Simulation summary

Task: estimate the rigid-ion Morse (force field) result for Mg4TiSnO8 (P-1).
Answer: volume 12.3 Å³ per atom

Task: estimate the r2SCAN result for PbCoS$_{2}$ (P4/nmm) (ferromagnetically ordered) (remark: doubtful: it includes the strain energy of another functional's geometry).
Answer: energy of formation -0.37 eV per atom

Q: What does LDA give for SbAs (antimony arsenide) (Imm2) (remark: doubtful)?
A: The density of states within about 0.4 eV of the Fermi level is 0.144 states/eV per atom.

Q: What does LDA give for VPt$_{3}$ (P6$_{3}$/mmc) (remark: doubtful: it includes the strain energy of another functional's geometry)?
A: The energy of formation is -0.44 eV per atom.
Experiment gives VPt3 (I4/mmm) a formation enthalpy of -110 kJ/mol (direct synthesis calorimetry at 1473 K).

Q: What does MACE-MPA-0 (machine-learned potential) give for BaMnZnF6 (P312)?
A: The shear modulus (Hill average) is 19.48 GPa, the Young's modulus (Hill average) is 52.26 GPa, the elastic constant C11 is 89.91 GPa, the elastic constant C12 is 49.89 GPa, the elastic constant C13 is 39.22 GPa and the elastic constant C33 is 67.53 GPa.

Q: What does r2SCAN give for BaTlO$_{3}$ (Pm$\bar{3}$m)?
A: The lattice constant a is 4.294 Å, the density is 8.174 g/cm³ and the mean distance to the nearest neighbour is 2.325 Å.

Q: What does PBEsol give for Sc$_{6}$SnTe$_{4}$S (C2/m)?
A: The bulk modulus is 71 GPa.

Q: What does PET-MAD-S 1.6 (machine-learned potential) give for In7N3Sb2As2 (P1) (at 0.5 GPa)?
A: The volume is 23.1 Å³ per atom.

Q: What does MS1 give for Pd$_{2}$NiIn (P4/mmm)?
A: The density of states within about 0.2 eV of the Fermi level is 0.665 states/eV per atom, the mean Fermi velocity is 3.177 10⁵ m/s, the spin polarisation near the Fermi level is -67.98 % and the largest spin moment on one atom is 0.776 μB.

Task: estimate the HSE06+D3 result for As$_{2}$O$_{3}$ (arsenic trioxide) (R3m) (ε = -3% along [1$\bar{1}$00], all other strain components zero).
Answer: mean distance to the nearest neighbour 1.781 Å, shortest distance from As to its first shell of neighbours 1.777 Å and longest distance from As to its first shell of neighbours 1.787 Å

Q: What does HSE06 give for Al8As3Sb5 (R3m) (at 4 GPa)?
A: The computed smallest direct gap is 1.278 eV.

Task: estimate the HSE06 result for Cd$_{2}$Hg$_{2}$Te$_{3}$S (P1) ([001] axis strained uniaxially by -1%).
Answer: computed band gap 0.71 eV

Task: estimate the PBEsol result for ZrNb$_{3}$CrN$_{5}$ (Imm2).
Answer: lattice constant a 3.080 Å, lattice constant b 4.362 Å, lattice constant c 15.46 Å, density 7.869 g/cm³ and mean distance to the nearest neighbour 2.132 Å

Task: estimate the HSE12+SOC result for BaAgNaSe$_{2}$ (Cmme).
Answer: bulk modulus 35 GPa

Q: What does r2SCAN give for NdGeSi (Cmcm)?
A: The volume is 22.9 Å³ per atom.

Task: estimate the PBEsol result for BaCaMo$_{2}$O$_{8}$ (I$\bar{4}$).
Answer: elastic constant C33 96.09 GPa, elastic constant C44 25.20 GPa, median energy of the optical transitions 7.523 eV, Poisson's ratio (Hill average) 0.326, longitudinal speed of sound in a polycrystal 4.760 km/s and transverse speed of sound in a polycrystal 2.420 km/s

Task: estimate the HSE06 result for LuWO4 (Cmmm).
Answer: density of states within about 0.2 eV of the Fermi level 0.345 states/eV per atom

Task: estimate the LDA result for TiMnSb (P4/nmm) (+3.38% shear strain between [001] and [100]).
Answer: density of states within about 0.2 eV of the Fermi level 0.548 states/eV per atom

Task: estimate the GLLB-SC result for Rb2InGaAs2O (Cm) (at 2 GPa).
Answer: mean electron mass 0.31 electron masses

Task: estimate the PBEsol+DMFT result for CoIn2Ni2 (I4mm).
Answer: largest lasting moment of a d shell in the paramagnet 0.941 μB, largest instantaneous moment of a d shell 1.602 μB and mass enhancement of the quasiparticles 2.371

Q: What does DD-r2SCANH give for BaAs$_{2}$O$_{4}$ (R$\bar{3}$m)?
A: The computed smallest direct gap is 4.389 eV.

Q: What does r2SCAN give for TiCo$_{2}$NiSi$_{5}$ (P3m1) ([11$\bar{2}$0] axis strained uniaxially by +1.6%)?
A: The computed band gap is 0.00 eV.

Q: What does PET-MAD-S 1.6+D3(BJ) (machine-learned potential) give for BaVAsO6 (P-31c)?
A: The bulk modulus is 112 GPa.

Q: What does rSCAN give for delta′-niobium nitride (1.5 GPa, relaxed from the NiAs prototype)?
A: The density of states within about 0.2 eV of the Fermi level is 0.286 states/eV per atom and the mean Fermi velocity is 4.730 10⁵ m/s.

Q: What does PBEsol give for Ba$_{3}$FeNb$_{2}$O$_{9}$ (P$\bar{3}$m1) (remark: without LO-TO splitting)?
A: The top optical phonon is 735 cm⁻¹.

Q: What does HSE06+D3(BJ) give for C12H4Cl4S4 (P21/c) (at 2 GPa)?
A: The volume is 13.1 Å³ per atom.
Experiment gives C12H4Cl4S4 (P21/c) at ambient pressure a volume of 14.94 Å³/atom (123 K, diffraction).

Q: What does r2SCAN give for Mg5ZnSe3Te3 (P3m1)?
A: The computed smallest direct gap is 2.274 eV.

Q: What does PBEsol give for FePt (iron platinum) (Pm$\bar{3}$m) (remark: not the ground state)?
A: The energy of formation is -0.01 eV per atom.
Experimentally, FePt (P4/mmm) has a formation enthalpy of -46 kJ/mol (high-temperature direct synthesis calorimetry).

Task: estimate the PBEsol result for K$_{2}$S$_{5}$ (potassium pentasulfide) (C2/m).
Answer: volume 24.1 Å³ per atom
In experiments on K2S5 (P212121), the volume is 26.66 Å³/atom (diffraction).

Task: estimate the PET-OMat-S+D3(BJ) (machine-learned potential) result for C$_{8}$H$_{6}$N$_{2}$S$_{6}$ (P2$_{1}$/c) (pressure: 2 GPa).
Answer: volume 11.6 Å³ per atom
Measurements on C8H6N2S6 (P21/c) at ambient pressure find a volume of 13.60 Å³/atom (150 K, diffraction).

Q: What does MS-B86bl give for Ca$_{2}$RuBiO$_{6}$ (C2/m)?
A: The net moment is 0.30 μB per atom.

Q: What does r2SCAN give for Ba2PdCu3Ga4 (P-4m2)?
A: The density is 6.680 g/cm³, the mean distance to the nearest neighbour is 2.692 Å, the lattice constant a is 4.386 Å, the lattice constant c is 10.99 Å and the mean distance from the Cu site to its first shell of neighbours is 2.589 Å.